First-principles data

Calculations on γ-germanium(II) telluride (Pnma) ((001)-plane biaxial strain: +3%) with rMS-RPBEl yield a calculated direct band gap of 0.644 eV.
Calculations on SbNO (Cc) (-0.5% biaxial strain in the (001) plane) with HSE yield a calculated direct band gap of 3.146 eV, an E_strain of 0.124 meV/atom and an average in-plane stress (σ_xx + σ_yy)/2 (tensile > 0) of -0.178 GPa.
With r²SCAN, we obtain for A-type lanthanum sesquioxide (+3% strain along [11-20], no Poisson relaxation) a calculated direct band gap of 4.342 eV. Experiment gives La2O3 (C-form, Ia-3) an optical gap of 5.6 eV (film, onset of strong absorption, UV absorption edge).
Calculations on TlCs4Br5 (I4) ((001)-plane biaxial strain: -0.5%) with DD-r2SCANH+SOC yield a calculated direct band gap of 6.049 eV.
Calculations on Zn4CdSeTe4 (R3m) with HISS+SOC yield a calculated direct band gap of 1.300 eV.
Calculations on zinc-blende indium monoantimonide (F-43m) (uniaxially strained by +1.2% along [001]) with PBE0 yield a calculated direct band gap of 0.850 eV. As measured, unstrained InSb (sphalerite, F-43m) has a band gap of 0.18 eV (at Γ).
Calculations on Mg5Cd2S7 (R3m) with HSE yield a calculated direct band gap of 3.299 eV.
With HSE, we obtain for Pb4S2SeTe (I-42m) a calculated direct band gap of 1.172 eV.
Calculations on CdBeSeTe (Pmm2) (+1.5% strain along [001], no Poisson relaxation) with PBEsol0 yield a calculated direct band gap of 2.330 eV.
With HSE, we obtain for TiCu3LiSe4 (P-43m) a calculated direct band gap of 2.692 eV.
With DD-r2SCANH, we obtain for α-zinc diphosphide (P43212) (under +4.5% shear between [001] and [100]) a calculated direct band gap of 2.346 eV. Measurements on unstrained ZnP2 (P43212) find a smallest direct gap of 2.46 eV (at an unstated temperature).
Calculations on R-diniobium pentoxide (uniaxially strained by -1% along [010]) with HSE yield a calculated direct band gap of 4.408 eV. Experiment gives unstrained Nb2O5 (orthorhombic, Pbam) a band gap of 3.5 eV.
Calculations on H4GeNCl3 (R3) (at 1 GPa) with GW (G₀W₀@HSE06) yield a calculated direct band gap of 4.079 eV.
Calculations on AlGaSe2 (Pnma) with HSE yield a calculated direct band gap of 2.183 eV.
Calculations on cubic trisilicon tetranitride with HISS yield a calculated direct band gap of 5.579 eV. Experiment gives it a band gap of 4.8 eV (c (cubic)).
With GFN1-xTB (tight binding), we obtain for B2NP (Pmn21) a calculated direct band gap of 2.121 eV.
With HSE, we obtain for AlGa2InAs4 (P-42m) a calculated direct band gap of 1.354 eV.
Calculations on Be2SSe (P-4m2) ((100)-plane biaxial strain: +1%) with PBEsol0 yield a calculated direct band gap of 4.210 eV.
With HSEsol, we obtain for B2PSb (R3m) ((0001)-plane biaxial strain: +3%) a calculated direct band gap of 1.726 eV.
With HSE12, we obtain for PbSrF4 (R-3m) a calculated direct band gap of 6.755 eV.
With DD-PBE0, we obtain for Sr4N2HBr (R-3m) a calculated direct band gap of 3.339 eV.
Calculations on Li2RbAsBr6 (R-3) with LDA yield a calculated direct band gap of 3.213 eV.
With MS0, we obtain for Ba4Pb2BiAsSb2 (Pm) (remark: doubtful: the gap is so narrow that the bands may be crossed or inverted) a calculated direct band gap of 0.204 eV.
With r2SCAN+D3(BJ)-ATM, we obtain for LuYO3 (Pnma) ((001)-plane biaxial strain: +3%) a calculated direct band gap of 4.796 eV.
With DSH, we obtain for ScNbO4 (scandium orthoniobate) (C2/m) a calculated direct band gap of 6.763 eV. As measured, ScNbO4 (monoclinic wolframite-type, P2/c) has a band gap of 4.8 eV (powder, UV-vis diffuse reflectance).
With HSE06+D3(BJ), we obtain for 1T-SnSe2 (P-3m1) a calculated direct band gap of 1.854 eV and a median energy of optical transitions of 4.994 eV. When SnSe2 (P-3m1) is measured, the smallest direct gap is 1.62 eV (optical measurement).
Calculations on Sn2Pb2SeTe3 (R3m) ((0001)-plane biaxial strain: +1%) with HSE (remark: doubtful: the cells may differ in a second way, such as a distortion that only some of them made, so their differences needn't come from the stated change) yield a calculated direct band gap of 0.594 eV.
With HISS, we obtain for Cu2HgGeS2Te2 (Fmm2) (remark: doubtful) a calculated direct band gap of 0.993 eV.
Calculations on Al4SiGe3P4 (Cm) ((001)-plane biaxial strain: +1%) with GGA-PBEsol yield a calculated direct band gap of 0.538 eV.
Calculations on SnInCuSe4 (I-4) with r2SCAN+D3(BJ) yield a calculated direct band gap of 0.667 eV.
With HSE, we obtain for CuSr2LiO4 (P4/mmm) (lattice parameters set to LiSr2AgO4 values) a calculated direct band gap of 2.023 eV.
Calculations on Cd3Zn2S2Te3 (Imm2) with PBE0-1/3 yield a calculated direct band gap of 2.562 eV.